rhombohedral K4HgAs2 (No. 166) by HSE06@PBE => calculated lowest direct band-gap energy E_dir 1.433 eV
15R-zinc(II) sulfide (No. 160), P = 3 GPa by optB88-vdW => calculated lowest direct band-gap energy E_dir 2.317 eV; vs expt.: ZnS (sphalerite, F-43m) at ambient pressure: band gap = 3.6 eV (at Γ)
trigonal yttrium oxide fluoride by LDA => calculated lowest direct band-gap energy E_dir 4.985 eV; vs expt.: band gap = 7.2 eV (powder)
orthorhombic InAlPAs (No. 25), +2.4% equibiaxial strain in (001), other strain components zero by GW (G0W0@PBE) => calculated lowest direct band-gap energy E_dir 1.184 eV
monoclinic LuScTa2O8 (No. 3), (001)-plane biaxial strain: -0.8% by PBE => calculated lowest direct band-gap energy E_dir 4.120 eV
HfZrTiSiO8 (I-4m2) by GW (G0W0@PBE) => calculated lowest direct band-gap energy E_dir 5.851 eV
trigonal GaAlN2 (No. 156), under uniaxial strain of -0.75% in the [0001] direction by HSE06@PBE => calculated lowest direct band-gap energy E_dir 3.900 eV
Pb3CdSe4 (R-3m) by B3LYP => calculated lowest direct band-gap energy E_dir 1.266 eV
rhombohedral LiAgTa2O6 (No. 146), (0001)-plane biaxial strain: -0.5% by PBEsol => calculated lowest direct band-gap energy E_dir 2.164 eV
Bi3SbTe6, ultrathin sheet, biaxial in-plane strain ε = +1.2% by PBEsol => calculated lowest direct band-gap energy E_dir 1.085 eV
trigonal Te (P3121) by GW (G0W0@PBE) => calculated lowest direct band-gap energy E_dir 0.488 eV; vs expt.: band gap = 0.33 eV
tetragonal Ga4AlAs5 (No. 82), (001)-plane biaxial strain: -0.8% by HSE06 => calculated lowest direct band-gap energy E_dir 1.631 eV; vs expt.: Al0.2Ga0.8As (alloy, F-43m): band gap = 1.7 eV (film, host layers of quantum well solar cell)